Crystal	Symmetry	Case	measured	Functional	Remark	Result
cubic Ca6In2O	Fm-3m	-	-	DFT-r2SCAN	-	volume 27.3 Å^3/atom
tetragonal ordered Zr0.75Ti0.25O2	I-42m	(100) surface plane	-	DFT-r2SCAN	-	surface formation energy 1.51 J/m²
Ga7AlO12	R-3	interstitial H	-	the study of a defect in DD-RSH-CAM (with r²SCAN+rVV10's lattice and size correction)	-	DD-RSH-CAM donor level of Hi below the conduction band minimum 0.36 eV; defect acceptor level above the VBM (DD-RSH-CAM) 6.03 eV; min(ET − EV, EC − ET) for the deepest defect level in DD-RSH-CAM 0.36 eV; E_f(H_i⁺) at the VBM (DD-RSH-CAM, relative to H2 gas) -3.12 eV
hexagonal BaGa4O7	P6_3/m	-	-	DD-r²SCANH with spin-orbit coupling	-	theoretical bandgap 6.32 eV
rhombohedral Y3Ge2	R-3	(01-15) surface plane	-	DFT-PBEsol	-	E_vac − EF 3.71 eV
orthorhombic HfSnO4	P2_12_12	-	-	DFT-r2SCAN	-	G-modulus 82 GPa; modulus of elasticity in tension 214 GPa
tetragonal ordered Hg0.5Cd0.25Zn0.25S	P-4m2	-	-	DFT-r2SCAN	-	formation enthalpy -0.54 eV per atom
MnB	Cmcm	-	-	DFT-PBEsol	-	G-modulus 186 GPa; modulus of elasticity in tension 456 GPa
tetragonal TiWReAu	P4/nmm	-	-	DFT-r2SCAN	-	formation enthalpy -0.28 eV per atom
tetragonal TaNi2Pt	I4/mmm	(110) surface plane, without spin polarization	-	DFT-r2SCAN	-	surface formation energy 2.59 J/m²
PtZn3	I4/mmm	-	-	r²SCAN+rVV10	-	total magnetic moment per atom 0.00 Bohr magnetons per atom
monoclinic CoSi3P3	Cm	(010) surface plane, without spin polarization	-	DFT-r2SCAN	-	E_vac − EF 4.99 eV
triclinic Cs16Li16Co7BO32	P1	-	-	DFT-HSE06	the magnetic order is undecided	maximum local magnetic moment 3.04 μ_B; saturation magnetic polarisation Js 0.06 T; min(E_non-FM) − EFM -3 meV per magnetic atom
orthorhombic Al8CON6	Pmn2_1	-	-	DFT-r2SCAN	-	volume 10.6 Å^3/atom
monoclinic Ba2SiS4	P2_1/m	-	-	r²SCAN+rVV10, without spin-orbit coupling, averaged at 300 K, over all directions	-	average hole effective mass 0.93 mₑ
orthorhombic Pt6InGa5	Pmmn	-	-	DFT-r2SCAN	-	formation enthalpy -0.70 eV per atom
Y3Zr2PbSn2	Cmcm	(001) surface	-	DFT-r2SCAN	-	E_vac − EF 3.27 eV
K2NiF4-type Sr2CoO4	-	-	-	DFT-r2SCAN	-	volume 12.8 Å^3/atom
MgOsB2	Pnma	-	-	DFT-r2SCAN	-	bulk modulus K 211 GPa
rhombohedral Ta4S9	R3m	-	-	r²SCAN+rVV10	-	density 5.71 g/cc; energy relative to the most stable decomposition products 112 meV per atom; cohesive energy 5.72 eV per atom; density of states at the Fermi energy 0.58 per eV per atom
tetragonal Ag2WS4	I-42m	-	-	DFT-HSE06	-	volume 28.7 Å^3/atom
RaSnO3	P63/mmc	-	-	DFT-r2SCAN	-	G-modulus 74 GPa; modulus of elasticity in tension 188 GPa
monoclinic ordered Cu2Cd0.5Zn0.5GeO4	P2/c	(001) surface plane	-	DFT-r2SCAN	-	surface formation energy 0.67 J/m²
orthorhombic YNiSi3	Cmmm	-	-	DFT-r2SCAN	-	formation enthalpy -0.71 eV per atom
orthorhombic Sr2Ta2O7	Cmcm	-	band gap 4.5 eV	DFT-HSE06	-	theoretical bandgap 4.46 eV
Ca18Mg5PtO24	P-1	(011) surface	-	DFT-r2SCAN	-	surface formation energy 1.11 J/m²
rhombohedral RbScTe2	R-3m	-	-	r²SCAN+rVV10	-	volume 33.8 Å^3/atom
hexagonal Zr6Fe9Al2Si	P6_3/mcm	-	-	DFT-r2SCAN	-	formation enthalpy -0.36 eV per atom
tetragonal Ca3EuCl4F4	P4mm	-	-	DFT-r2SCAN	the magnetic order is undecided	total magnetic moment per atom 0.58 Bohr magnetons per atom
orthorhombic SnTe	Cmcm	-	SnTe (Fm-3m): shear modulus 20.8 GPa (isotropic average of measured elastic constants), Young's modulus 51.2 GPa (ultrasonic pulse echo)	r²SCAN+rVV10	-	G-modulus 19 GPa; modulus of elasticity in tension 47 GPa
orthorhombic Zr3Ni	Pnma	(210) surface plane, without spin polarization	-	DFT-r2SCAN	-	E_vac − EF 3.73 eV
Bi3O2Se3	I4/mmm	-	-	r²SCAN+rVV10	-	total magnetic moment per atom 0.00 Bohr magnetons per atom